Computed values

Within vdW-DF-C09, alpha-Mg is found to have an atomic volume of 23 Å³/atom. As measured, it has a volume of 23.79 Å³/atom (diffraction).

WAlSb (Fmm2) was studied in PET-OMat-S (machine-learned potential), where its atomic volume equals 17 Å³/atom.

Within SevenNet-0 (machine-learned potential), δ-Al$_{3}$Pd$_{2}$ is found to have an atomic volume of 16 Å³/atom.

Within DFT (LDA), rutile GeO$_{2}$ (P4$_{2}$/mnm, tetragonal) is found to have an atomic volume of 9 Å³/atom. As measured, it has a volume of 9.26 Å³/atom (diffraction).

NaInF4 (R-3m) was studied in DFT-PBE, where its atomic volume equals 13 Å³/atom.

Within DFT-PBEsol, CoCu$_{2}$Ni$_{2}$ (I4/mmm, tetragonal) is found to have an atomic volume of 11 Å³/atom.

Within DFT-PBEsol, Pb$_{3}$Se$_{4}$Sn (Pm$\bar{3}$m, cubic) is found to have an atomic volume of 28 Å³/atom.

Within SevenNet-l3i5 (machine-learned potential), corundum O$_{3}$V$_{2}$ (remark: doubtful: it relaxed to a cell whose proportions differ from the given one's by over 8%) is found to have an atomic volume of 11 Å³/atom. In the lab, it shows a volume of 9.91 Å³/atom (diffraction).